Simulation summary

amorphous InGaZnO4 of low density (5.24 g/cm³), H atom (neighbours Zn at 1.69 Å (which has 4 O), In at 2.18 Å (5 O); nearest O at 2.27 and 2.44 Å) with the most spin in its sphere at interstitial H (charge 0; as H on metal; nearest metals Zn at 1.7 Å, In at 2.2 Å, Zn at 2.5 Å, Ga at 2.8 Å and In at 3.1 Å); HSE06 on r²SCAN geometries (remark: a learned potential made the glass; the structure isn't a minimum in HSE06; this form is never the stable one in HSE06); ¹H a<sub>iso</sub>: 816 MHz; principal value of A(¹H) with the smallest magnitude: 812 MHz; second-strongest principal hyperfine coupling to the hydrogen-1 nucleus: 817 MHz; largest-magnitude principal value of the ¹H hyperfine tensor: 819 MHz
RP-phase Ba<sub>2</sub>HfO<sub>4</sub>, (001) epitaxial film at a biaxial misfit strain of -2%, I4/mmm phase; DD-PBE0 on r²SCAN+rVV10 geometries (remark: not checked against measurements); computed electronic band gap: 5.31 eV
uncovered (0001) face of ruthenium, C atom (in C8H10ORu; bonded to H, 2 C and Ru; one of 5 alike) of reacted RuCpEt(CO)2 (split into C8H10ORu (on Ru) and CO (on Ru)), adsorption density 0.99 nm⁻²; r²SCAN on r²SCAN+rVV10 geometries (remark: other products may be lower); Q<sub>Bader</sub> of C (ground state): -0.06 e; highest minus lowest initial-state C 1s core-level shift (CLS) among like atoms: 0.14 eV
Ir (iridium) (Fm-3m, #225), aluminum on the iridium sublattice at the γ<sub>us</sub> configuration for (111) slip by 1/6[11-2]; r2SCAN meta-GGA (remark: not checked against measurements); segregation energy at the site closest to the fault plane (negative = bound): -0.081 eV; minimum segregation energy among sites near the fault, negative if attractive: -0.103 eV; Δγ per 1% of sites (dilute random solution estimate): -6.5 mJ/m²
NiSi<sub>2</sub> (nickel disilicide) (Fm-3m, #225), (221)-oriented surface, outer planes as cut: Ni/Si2/Ni/Si2 at depths of 0.0/0.5/0.9/1.4 Å; RPBE//rev-vdW-DF2 (remark: not checked against measurements); work function Φ: 4.57 eV; vs experiment: NiSi2 (Fm-3m): work function = 5.03 eV
oxygen vacancy in amorphous In–Ga–Zn–O (In:Ga:Zn = 3:1:2), sample of 25 electron-trapping sites, Fermi energy at the conduction band edge; r2SCAN meta-GGA (remark: a learned potential made the glass; not checked against measurements); sites stable in the +2 charge state, as a share of all sites: 96 %; sites stable in the 0 charge state, as a share of all sites: 4 %
gas-phase ligand exchange between SiBr<sub>4</sub> and AlH(CH<sub>3</sub>)<sub>2</sub> to form SiHBr<sub>3</sub> and Al(CH<sub>3</sub>)<sub>2</sub>Br; r²SCAN-D4//ωB97X-D3(BJ) (remark: not checked against measurements); 298 K reaction enthalpy: -94.4 kJ/mol
amorphous oxide with a metal composition of In:Ga:Zn = 5:1:3, O atom (bonded to 4 In at 2.15 to 2.22 Å) (the 2nd highest in coupling of 3 such), pristine, quenched model 1; r²SCAN with semicore states (remark: such values missed their lab check; a learned potential made the glass); ¹⁷O C_Q: -2.07 MHz
lone bismuth adatom on suspended monolayer graphene with a subnanometre one-ring pore (six C atoms removed) whose 6 edge atoms are each capped by one fluorine atom; rev-vdW-DF2 on r²SCAN+rVV10 geometries (remark: the same calculation in r2SCAN+rVV10 missed its lab check; the highest hop lies on one face, not in the crossing); relative energy of the permeation transition state (reference: isolated atom): 1.05 eV; energy difference between the penetration transition state and an adatom on the pristine sheet, positive if the transition state is higher: 1.24 eV
clean TiN (100) facet, reaction [C6H6N]* + MoO2Br2 → Br* + [C6H6N]MoO2Br at a full inhibitor layer of aniline (bound by aniline → C6H6N* + ½ H2; 4.5 per nm²), cell footprint 1.78 nm², gas pressure set to 10 Pa; transition-state theory on r²SCAN+rVV10 (remark: not checked against measurements; from a constrained structure, not a true saddle; in the adsorbed product the ligand only bridges to the surface; its electronic state is in doubt; other bonds change too; the top may be a constrained point on the way into the layer; with estimated vibrations); base-10 logarithm of the per-site net rate in s⁻¹ at 250 °C, assuming no competing reactions: -17.2; base-10 logarithm of the per-site net rate in s⁻¹ at 400 °C, assuming no competing reactions: -13.8; base-10 logarithm of the per-site net rate in s⁻¹ at 550 °C, assuming no competing reactions: -11.6
an antiparallel bilayer of HfS2 in AbC AcB stacking, under a vertical pressure of 2 GPa, sites lettered from the bottom, anions in capitals; HSE06 on r²SCAN+rVV10 geometries (remark: not checked against measurements); change in average atomic-site electrostatic potential from the bottom layer to the top layer: 16.5 mV
bare W(110), reaction MoOCl4 → MoOCl3* + Cl* at a full inhibitor layer of acetic acid (bound by AcOH → C2H3O2* + ½ H2; 7.4 per nm²), less one molecule per cell,, 1.48 nm² cell, gas at 10 Pa; transition-state theory on optB88-vdW//r²SCAN+rVV10 (remark: not checked against measurements; a product has no bond to the surface, and might desorb; each molecule is taken to wait as the bound ion; the adsorbed precursor is ionized, so this holds only at about one per cell; the inhibitors move aside, over an unknown barrier; the product can fall back, so it assumes a further step that takes 1 s; the top may be a constrained point on the way into the layer; with estimated vibrations); base-10 logarithm of the per-site net rate in s⁻¹ at 250 °C, assuming no competing reactions: -7.6; base-10 logarithm of the per-site net rate in s⁻¹ at 400 °C, assuming no competing reactions: -6.2; base-10 logarithm of the per-site net rate in s⁻¹ at 550 °C, assuming no competing reactions: -5.5
gaseous TiCp2Me2⁺, doublet, cation of: bis(cyclopentadienyl)dimethyltitanium; ωB97X-D3(BJ); net atomic charge of titanium in the Hirshfeld scheme: 0.39 e; least positive Hirshfeld charge on one cyclopentadienyl ligand: 0.24 e; most positive Hirshfeld charge on one cyclopentadienyl ligand: 0.25 e; minimum Hirshfeld partial charge on any one CH3 ligand: -0.11 e; highest Hirshfeld charge on any one methyl ligand: 0.23 e; Hirshfeld spin density on Ti: 0.21
solution-phase equilibrium C<sub>2</sub>H<sub>4</sub>NO<sub>2</sub>⁻ + [Zn(H<sub>2</sub>O)<sub>6</sub>]²⁺ ⇌ [Zn(C<sub>2</sub>H<sub>4</sub>NO<sub>2</sub>)(H<sub>2</sub>O)<sub>4</sub>]⁺ + 2 H<sub>2</sub>O (solvent: water), ligand, in any protonation state: acetohydroxamate; LC-ωPBE-D3(BJ)/SMD//B3LYP-D4 with no outer waters (remark: the same calculation in ωB97M-V/SMD missed its lab check; the method's mean absolute error on like measurements is 8.8 log units); log₁₀ K<sub>bind</sub> (25 °C): 16.9
rutile TiO<sub>2</sub> with 2 Ti replaced by Al and 1 oxygen vacancy in a supercell of 16 formula units, lowest arrangement found, (110) film strained 50% of the way to the lattice of RuO2, space group Cm, the ideal rutile cell's axes a ≤ b, single domain at 0 K and fixed strain; DFT-LDA (remark: the same calculation in r2SCAN+rVV10 missed its lab check; the rutile cell can't hold a distortion that may lower it; for one orientation of the dopants; the cell is polar, so this may be a frozen ferroelectric's response; r2SCAN+rVV10 missed a lab check of how strain shifts anatase's soft mode; undoped rutile TiO2 comes out much too soft); out-of-plane ΔP at 1 MV/cm (softer polarity): 8.09 μC cm⁻²; stored energy density at an out-of-plane field of 1 MV/cm in the softer direction: 4.10 J/cm³
Pca2₁ ZrO<sub>2</sub> with Sr on 3.12% and W on 3.12% of the cation sites, stress-free, one Zr<sub>30</sub>SrWO<sub>64</sub> SQS, monodomain, 1 = long axis, 3 = polarization direction with fluorite as the nonpolar reference; HSE06 hybrid DFT (remark: not checked against measurements); elastic stiffness coefficient c44 (Voigt notation): 84 GPa; elastic stiffness coefficient c55 (Voigt notation): 68 GPa; elastic stiffness coefficient c66 (Voigt notation): 111 GPa
bond scission of adsorbed CH<sub>3</sub>CHCH<sub>2</sub> that gives CH<sub>2</sub>CHCH<sub>2</sub>* and H* on copper (111); harmonic transition-state theory on rev-vdW-DF2 (remark: this method missed its lab check on barriers); log10 of the forward rate constant in s⁻¹ at 200 °C: 3.1; log10 of the forward rate constant in s⁻¹ at 300 °C: 4.7; log10 of the forward rate constant in s⁻¹ at 400 °C: 5.8; log10 of the reverse rate coefficient in s⁻¹ per surface site at 300 °C, for unit coverages of the reacting species: 7.2; log10 of the probability of reaction per surface impingement from the gas at 300 °C: -8.1
amorphous oxide with a metal composition of In:Ga:Zn = 1:2:1, O atom (bonded to 1 In, 1 Ga and 1 Zn; 3.88 Å from the defect) at interstitial H (charge +1; as a hydroxyl; nearest metals Ga at 2.4 Å, In at 2.6 Å, In at 2.7 Å, In at 2.9 Å and In at 3.0 Å); HSE06 on r²SCAN geometries (remark: such values missed their lab check; a learned potential made the glass); ¹⁷O C_Q: 5.28 MHz
the gas-phase dissociative electron attachment e⁻ + In(CH2SiMe3)Cl2 → InCl2⁻ + CH2SiMe3; B2GP-PLYP-D3(BJ)//ωB97X-D3(BJ) (remark: not checked against measurements); minimum energy thermochemically required for the reaction at 0 K: -0.56 eV
ZrO<sub>2</sub> in the polar orthorhombic Pca2_1 structure with Y replacing 6.25% and Si replacing 3.12% of the cations, charge-balanced by vacancies on 1.56% of the O sites, stress-free, Zr<sub>29</sub>Y<sub>2</sub>SiO<sub>63</sub> SQS supercell, one configuration; r²SCAN+rVV10 (remark: not checked against measurements); Hill bulk modulus, B<sub>H</sub>: 201 GPa; Hill shear modulus, G<sub>H</sub>: 90 GPa
amorphous In-Ga-Zn oxide (In:Ga:Zn = 4:2:3), Ga atom (bonded to 4 O; 3.26 Å from the defect) at an O vacancy (charge 0; the missing O was bonded to 2 In and 1 Ga; nearest metals Ga at 1.6 Å, In at 1.8 Å, In at 1.9 Å, In at 3.1 Å and Ga at 3.3 Å); LAK on r²SCAN geometries (remark: such values missed their lab check; a learned potential made the glass); ⁷¹Ga C_Q: -15.4 MHz
NH<sub>3</sub>* + F* → NH<sub>2</sub>* + HF* on CoSi(100) (Co/Si termination); harmonic transition-state theory on RPBE//rev-vdW-DF2; log10(k<sub>f</sub>/s⁻¹) at 200 °C, per site at unit coverages: -0.9; log10(k<sub>f</sub>/s⁻¹) at 300 °C, per site at unit coverages: 1.5; log10(k<sub>f</sub>/s⁻¹) at 400 °C, per site at unit coverages: 3.2; log10 of the reverse rate coefficient in s⁻¹ per surface site at 300 °C, for unit coverages of the reacting species: 10.2
a-Al<sub>2</sub>O<sub>3</sub> functionalized with OH at 7.2 groups/nm², N atom (bonded to 2 C and Si, and to Al of the surface) of intact adsorbed SiMe2(NMe2)2, adsorption density 0.90 nm⁻²; r²SCAN ΔSCF on r²SCAN+rVV10 geometries (remark: its lab check passed, but had no case like this; one small patch, and a learned potential made the glass; the surface is metastable, as it has a lower form); N 1s binding energy (referenced to the vacuum level of the adsorbate-free surface, calibrated to one measured line): 405.06 eV
freestanding GaN thin film with (11-20) orientation and 3 cation layers derived from the wurtzite structure (P63mc), pristine surface; r²SCAN+rVV10 (remark: not checked against measurements); surface excess stress parallel to the cell edge of length 5.19 Å (positive values indicate tension): -0.22 N/m; surface stress f<sub>⊥</sub> (perpendicular to the 5.19 Å cell edge, positive for tension): 0.09 N/m; shear surface stress along the 5.19 Å cell edge (absolute value): 0.00 N/m
N at the Σ5 (001) twist grain boundary in fcc Rh, interstitial, 1.38 solute atoms per nm²; LAK + Landauer transport (remark: the same calculation in r2SCAN missed its lab check on pure metals' clean boundaries; may not be converged); segregation-induced change in GB specific resistance: 0.036 fΩ m²; specific resistance: 0.411 fΩ m²; mean electron reflectance: 49.7 %; Landauer conductance per unit area: 1.209 ×10¹⁵ S/m²
the reaction Al(CH3CH(CH2)CH3)(Cp)* → Al(Cp)* + CH3CH(CH2)CH3* on Al/Ir-terminated IrAl(110); r²SCAN+rVV10//rev-vdW-DF2 (remark: this method puts whole depositions too far uphill); ΔE<sub>r</sub> (each adsorbed species calculated separately): 0.43 eV
Pd at the bcc Mo Σ5 (210)[001] symmetric tilt GB, one segregated atom for every 0.89 nm² of boundary; r2SCAN meta-GGA (remark: not checked against measurements); E<sub>seg</sub>^FS (substitutional site in bulk Mo → most stable site on either fracture surface, negative = bound): -2.01 eV
dissociative ionization of gas-phase C<sub>2</sub>F<sub>3</sub>Cl by electron impact to give C<sub>2</sub>F<sub>3</sub>⁺ + Cl + 2e⁻, parent molecule: chlorotrifluoroethylene; PBE0-D3(BJ)//ωB97X-D3(BJ) (remark: a ground state's spin is unsure); minimum energy thermochemically required for the reaction at 0 K: 13.97 eV
ZnEt2 adsorbed on Si0.5Ge0.5(100)-(2×1), with one Cl on each dimer atom, coverage 0.82 per nm², reacted: split into ZnC2H5Cl (with Cl from the surface, on Cl) and C2H5 (on Ge), 1 Zn-C bond opened; ωB97M-V//r²SCAN+rVV10 (remark: not checked against measurements; one random arrangement of the alloy; other products may be lower); reactive adsorption energy relative to the gas-phase molecule (negative = exothermic): -1.79 eV
IrI3 (Fddd); rev-vdW-DF2 (remark: on a k-mesh that can miss the band edges); computed electronic band gap: 1.18 eV; vs experiment: IrI3 (C2/m): band gap = 1.49 eV (powder, 295 K, diffuse reflectance)
gas-phase reaction WCl5 + SiH3NHSiH3 → W(N(SiH3)2)Cl4 + HCl, second reactant: a molecular model of an imide bridge; surface modeled: silicon nitride; PW6B95-D3(BJ)//ωB97X-D3(BJ) (remark: not checked against measurements; strong spin-orbit coupling is left out); 298 K reaction enthalpy: -20.1 kJ/mol
Cl_Mo defect 1.2 Å beneath the Si-terminated hexagonal MoSi<sub>2</sub>(10-11) surface, off-site relaxation of Cl; RPBE on rescaled rev-vdW-DF2 geometries (remark: the same calculation in rev-vdW-DF2 missed its lab check on pure metals; metastable, as the impurity lies lower away from the site; reference state: a host atom moved far off its site); segregation energy ΔE<sub>seg</sub> referenced to a like site 4.6 Å beneath the surface (negative values favour this site): -4.21 eV